- monoclinic ScGa₂AlN₄ in P2/m, monoclinic: DFT (PBEsol) volume 10 Å³ per atom
- orthorhombic In₅As₃Sb₂ in Imm2, orthorhombic: DFT (PBEsol) volume 31 Å³ per atom
- tetragonal Li₂TlSbO₄ in I4̄2m, tetragonal: r²SCAN+D4 volume 14 Å³ per atom
- orthorhombic Pb₂Sb₂O₇ in Imma, orthorhombic: TM volume 14 Å³ per atom [experiment: Pb2Sb2O7 (Fd-3m): volume 12.78 Å³/atom (diffraction)]
- tetragonal InSn in P4/mmm, tetragonal: PBEsol+D3(BJ)-ATM volume 25 Å³ per atom
- rhombohedral CsInBr₂ in R3̄m, rhombohedral: mBEEF volume 44 Å³ per atom
- cubic LiAg₃TiSe₄ in P4̄3m, cubic: TM volume 24 Å³ per atom
- tetragonal TaTiNb₄Si₄ in P4/m, tetragonal: DFT (PBEsol) volume 15 Å³ per atom
- orthorhombic AlGa₂NAs₂ in Imm2, orthorhombic, +1.5% uniaxial strain along [100]: GAM volume 20 Å³ per atom
- tetragonal SrSeO₄ in I4₁/a, tetragonal, -0.75% biaxial strain in the (001) plane: r2SCAN meta-GGA volume 14 Å³ per atom [experiment: unstrained SrSeO4 (P21/c): volume 14.52 Å³/atom (diffraction)]
- W3Mo5 in P4mm: DFT (PBEsol) volume 15 Å³ per atom
- orthorhombic ScNi₄Pb in Cmmm, orthorhombic: DFT-LDA volume 14 Å³ per atom
- tetragonal LaSeBr in P4/nmm, tetragonal: r²SCAN+D3(BJ) volume 27 Å³ per atom
- rhombohedral SrCa₃Ag₆Al₂ in R3m, rhombohedral: HSE06 hybrid DFT volume 23 Å³ per atom
- trigonal Zr₂TiHfN₄ in P3m1, trigonal: PET-OMat-S (machine-learned potential) volume 11 Å³ per atom
- AgPbAlTe3 in Cm: r²SCAN+rVV10 volume 34 Å³ per atom
- monoclinic Sr₂Ag₃In in Cm, monoclinic: r²SCAN+SOC volume 27 Å³ per atom
- rhombohedral CaFe₂HfO₆ in R3, rhombohedral: MS-B86bl (remark: not the ground state) volume 12 Å³ per atom
- Rh2O3(II)-type Ga₂O₃, -2% uniaxial strain along [001]: r2SCAN meta-GGA volume 9 Å³ per atom [experiment: unstrained Ga2O3 (C2/m): volume 10.44 Å³/atom (273 K, diffraction)]
- KRb3AuICl2 in Pm: MACE-MPA-0+D3(BJ) (machine-learned potential) volume 38 Å³ per atom
- Rb3WO3F3 in R3: DFT (PBEsol) volume 19 Å³ per atom
- cubic Ga₃AlN₄ in P4̄3m, cubic, +2.4% biaxial strain in the (001) plane: r2SCAN meta-GGA volume 11 Å³ per atom
- monoclinic CuHg₂GaTeS₃ in Cm, monoclinic: HSE06 hybrid DFT volume 24 Å³ per atom
- rhombohedral NaLi₂BiBr₆ in R3̄, rhombohedral, +1.5% biaxial strain in the (0001) plane: r2SCAN meta-GGA volume 30 Å³ per atom
- wurtzite BeO, +1.5% biaxial strain in the (11-20) plane: DFT (PBEsol) volume 7 Å³ per atom [experiment: unstrained BeO (P63mc): volume 6.90 Å³/atom (diffraction)]
- rhombohedral Mg₂Cd₂S₃Te in R3m, rhombohedral: vdW-DF3-opt2 volume 27 Å³ per atom
- triclinic Na₂CdZn₃AlGaS₈ in P1, triclinic: DFT (PBEsol) volume 22 Å³ per atom
- Bi2InTe3SeCl in Cm: PBEsol+D3 volume 29 Å³ per atom
- tetragonal VPd₂Ag in P4/mmm, tetragonal: PET-OMAD-S (machine-learned potential) volume 15 Å³ per atom
- orthorhombic Be₂CdSe₂Te in Cmc2₁, orthorhombic: HSE06 hybrid DFT volume 22 Å³ per atom
- VGa in Cmcm: HSE06 hybrid DFT volume 14 Å³ per atom
- Ca2HfS4 in I4/mmm: AM05 volume 24 Å³ per atom